{"formula": "Ta₆PtAg", "sg": "No. 200", "xc": "mBEEF", "remark": "doubtful: the average over energy may be far from the value at the Fermi level itself, and can even change the other way", "density of states N(E) averaged over approximately E_F ± 0.2 eV [states/eV per atom]": 1.047}
{"formula": "RbKAuBi", "sg": "No. 40", "xc": "r²SCAN", "computed band-gap energy [eV]": 1.24}
{"formula": "Na₂MoO₂Se₂", "sg": "No. 15", "xc": "GGA-PBEsol", "bulk modulus B [GPa]": 12}
{"formula": "CsIrS₂", "sg": "No. 166", "xc": "SOGGA", "Debye characteristic temperature from elastic data [K]": 295.7}
{"formula": "CsLiCdF₆", "sg": "No. 149", "xc": "GGA-PBEsol", "density of states N(E) averaged over approximately E_F ± 0.2 eV [states/eV per atom]": 1.102, "G_Hill [GPa]": 7.88, "Young's modulus (Voigt–Reuss–Hill average) [GPa]": 21.26, "second-order elastic constant C11 [GPa]": 34.78, "second-order elastic constant C12 [GPa]": 22.37, "second-order elastic constant C13 [GPa]": 16.21}
{"formula": "Ti₃Ru", "sg": "No. 223", "xc": "r²SCAN", "ρ [g cm⁻³]": 6.487, "average nearest-neighbor distance ⟨d_NN⟩ [angstrom]": 2.576, "cell parameter a [angstrom]": 5.003, "mean Ti-site bond distance (CN = 14) [angstrom]": 2.907}
{"formula": "chalcopyrite CuAlS2", "sg": "I-42d", "case": "+3% uniaxial strain along [001], other dimensions held", "xc": "mBEEF", "strain energy per atom [meV per atom]": 3.894, "uniaxial normal stress (compression negative) [GPa]": 3.059}
{"formula": "h-boron nitride", "sg": "No. 194", "case": "+2.4% biaxial strain in the (0001) plane", "xc": "r2SCAN+rVV10", "cell parameter a [angstrom]": 2.562, "unit cell dimension c [angstrom]": 6.453, "ρ [g cm⁻³]": 2.246, "average nearest-neighbor distance ⟨d_NN⟩ [angstrom]": 1.479, "shortest N–neighbor distance in the first coordination shell [angstrom]": 1.479, "d_max from N to its first coordination shell [angstrom]": 1.479, "measured": "unstrained BN (hexagonal, P63/mmc): a = 2.5, c = 6.7 Å; unstrained BN (layered, graphite-like, P63/mmc): density = 2.25 g/cm³"}
{"formula": "TaNb₃Ga₂B₂", "sg": "No. 8", "xc": "PET-OMat-S (machine-learned potential)", "bulk modulus B [GPa]": 155}
{"formula": "Zr₂As", "sg": "No. 139", "xc": "HSE", "remark": "without LO-TO splitting", "top zone-centre optical mode [1/cm]": 297}
{"formula": "V₂Mn", "sg": "No. 139", "case": "-0.5% biaxial strain in the (110) plane", "xc": "HSE", "average volume per atom [A^3/atom]": 11.9}
{"formula": "HgAs₂O₆", "sg": "No. 162", "xc": "WC", "average volume per atom [A^3/atom]": 11.6, "measured": "volume = 11.28 Å³/atom (293 K, diffraction)"}
{"formula": "TiRu₂RhAl₂", "sg": "No. 65", "case": "+2.4% uniaxial strain along [010]", "xc": "GGA-PBEsol", "remark": "without LO-TO splitting", "top zone-centre optical mode [1/cm]": 343}
{"formula": "Ga₂BP₃", "sg": "No. 36", "case": "+0.75% uniaxial strain along [010]", "xc": "GGA-PBEsol", "remark": "without LO-TO splitting", "top zone-centre optical mode [1/cm]": 697}
{"formula": "tetradymite-type Bi2Te2Se", "sg": "R-3m", "case": "+1.5% uniaxial strain along [1-100]", "xc": "PBE0", "computed minimum vertical band gap [eV]": 1.110, "measured": "unstrained Bi2Te2Se (kawazulite, rhombohedral tetradymite-type, R-3m): band gap = 0.3 eV (single crystal, 295 K, infrared reflectance with Kramers-Kronig analysis)"}
{"formula": "CaZnCN", "sg": "P4/nmm", "xc": "HISS", "computed band-gap energy [eV]": 0.00}
{"formula": "Ba₂Ca₄P₂SbAs", "sg": "No. 107", "xc": "r²SCAN", "average volume per atom [A^3/atom]": 37.5}
{"formula": "B₃N₂As", "sg": "No. 21", "xc": "GFN1-xTB (tight binding)", "lowest ω_opt(Γ) (< 0 if imaginary) [1/cm]": 243.5}
{"formula": "TiSiO₄ (titanium orthosilicate)", "sg": "No. 65", "xc": "r²SCAN", "bulk modulus B [GPa]": 269}
{"formula": "Cd₂HgO₃", "sg": "No. 166", "xc": "r²SCAN", "cell parameter a [angstrom]": 3.420, "unit cell dimension c [angstrom]": 26.83, "ρ [g cm⁻³]": 8.680, "average nearest-neighbor distance ⟨d_NN⟩ [angstrom]": 2.149}
{"formula": "Cu₃PtGa₄", "sg": "No. 123", "xc": "PET-OMat-S (machine-learned potential)", "remark": "without LO-TO splitting", "top zone-centre optical mode [1/cm]": 186}
{"formula": "Ru2Ni2Co", "sg": "Immm", "xc": "r²SCAN", "remark": "without LO-TO splitting", "top zone-centre optical mode [1/cm]": 248}
{"formula": "CuPt-ordered GaAlAs2", "sg": "R3m", "case": "+0.75% biaxial strain in the (0001) plane", "xc": "SevenNet-0 (machine-learned potential)", "strain energy per atom [meV per atom]": 1.039, "average of the two in-plane principal stresses (tension taken as positive) [GPa]": 0.920}
{"formula": "InGeCrF6", "sg": "P3", "case": "+1.5% uniaxial strain along [11-20], other dimensions held", "xc": "TASK", "maximum local spin moment [Bohr magnetons]": 3.061}
{"formula": "SrMgSe₂", "sg": "No. 166", "xc": "HSE", "computed minimum vertical band gap [eV]": 3.202}
{"formula": "MgAl₂Se₄", "sg": "No. 66", "xc": "HSE", "computed minimum vertical band gap [eV]": 2.493}
{"formula": "1T-HfTe2", "sg": "P-3m1", "xc": "rVV10", "lowest ω_opt(Γ) (< 0 if imaginary) [1/cm]": 83.25}
{"formula": "HgZn₅S₃Se₃", "sg": "No. 156", "xc": "PBEsol+D3", "harmonic mean of the directional hole effective masses [m_e]": 0.327}
{"formula": "Pb₃ZnSe₂Te₂", "sg": "No. 166", "xc": "PET-OMAD-S (machine-learned potential)", "lowest ω_opt(Γ) (< 0 if imaginary) [1/cm]": 31.73}
{"formula": "CoNiCu", "sg": "P3m1", "xc": "GGA-PBEsol", "formation energy [eV per atom]": 0.06}
{"formula": "CaRhCoP₂", "sg": "No. 119", "xc": "HSE", "remark": "without LO-TO splitting", "top zone-centre optical mode [1/cm]": 350}
{"formula": "TaW₃", "sg": "No. 71", "xc": "r2SCAN+SOC", "formation energy [eV per atom]": -0.09}